Calculated properties

| Formula | Space group | Case | Theory | Remark | Result | measured |
|---|---|---|---|---|---|---|
| PtRu2Co4Nb5 | Imm2 | - | r2SCAN | - | crystallographic density D_x 10.55 g/cc; mean distance to the closest neighbouring atom 2.511 Å; a-axis lattice constant 4.291 Å; b-axis lattice constant 12.87 Å; unit-cell parameter c 6.255 Å; avg. distance from Ru to its 13 NNs 2.805 Å | - |
| (100)-oriented β-CrRbCl3 surface | - | 6.0 Å slab | SOGGA | not the ground state | conduction band minimum below the vacuum level 3.02 eV | - |
| Ga2NAs | Cm | - | r2SCAN | - | a-axis lattice constant 13.18 Å; b-axis lattice constant 3.603 Å; unit-cell parameter c 6.221 Å | - |
| GaBaGeH | P3m1 | - | r2SCAN | - | a-axis lattice constant 4.328 Å; unit-cell parameter c 5.247 Å | a = 4.334, c = 5.189 Å (diffraction) |
| Al2Se3 | I41md | - | PBEsol | - | volume per atom 27.2 Å3/atom | Al2Se3 (Cc): volume = 24.63 Å³/atom (diffraction) |
| Hf3SiC | Cmcm | (110) surface, 6.5 Å film | BEEF-vdW | doubtful: it includes the strain energy of another functional's geometry | surface energy γ 2.52 J m-2 | - |
| (010)-oriented Mo5V6Ti surface | Cmmm | 19.4 Å slab | r²SCAN+SOC | - | surface energy γ 2.77 J m-2 | - |
| Cu2Bi2HfO4SeS | Cmcm | - | r2SCAN | doubtful: the cell and its end members may not have kept one structure | Cu2Bi2HfO4Se2–Cu2Bi2HfO4S2 mixing energy (I4/mmm endmembers as reference) 2.953 meV per atom | - |
| stibnite diantimony trisulfide | - | Cd_Sb (3-fold site), 1 out of 16 | r²SCAN+D3(BJ) | - | a-axis lattice constant 11.55 Å; b-axis lattice constant 3.842 Å; unit-cell parameter c 10.92 Å; mean distance between the dopant and its 3 nearest neighbours 2.644 Å; ΔV/V (per-atom volumes) -1.526 % | - |
| AgPt2Sc | I4/mmm | v_Sc⁰, periodic cell with 32 atoms | r2SCAN | - | average outward breathing displacement of the defect's nearest neighbours -0.043 Å; max. displacement of host atoms 0.129 Å | - |
| WNb3Si2C6 | P3m1 | - | revTPSS | - | DOS within ~0.4 eV of E_F 0.440 states/eV per atom | - |
| BiAgLa2 | P4/mmm | v_Bi⁰, relative to the pure elements, supercell of 32 atoms | r²SCAN+SOC | doubtful: it includes the strain energy of another functional's geometry | formation energy 2.87 eV | - |
| Cs2KZrOF5 | I4mm | neutral H interstitial, 30-atom cell | SOGGA11 | - | net spin magnetic moment per cell 0.998 μB; largest local magnetic moment (spin contribution) 0.649 μB | - |
| (11-20)-oriented AlCdSbSe surface | R3m | 10.8 Å slab | PBEsol | - | IP 5.18 eV | - |
| Ga4Te5Se | P1 | - | HSE06 | - | crystallographic density D_x 5.304 g/cc; mean distance to the closest neighbouring atom 2.539 Å; a-axis lattice constant 7.189 Å; b-axis lattice constant 7.222 Å; unit-cell parameter c 7.242 Å; avg. distance from Se to its 2 NNs 2.366 Å | - |
| ordered CuIn1.5Ga0.5 | P-4m2 | In_Ga⁰, relative to the pure elements, supercell of 24 atoms | PBEsol | - | formation energy 0.02 eV | - |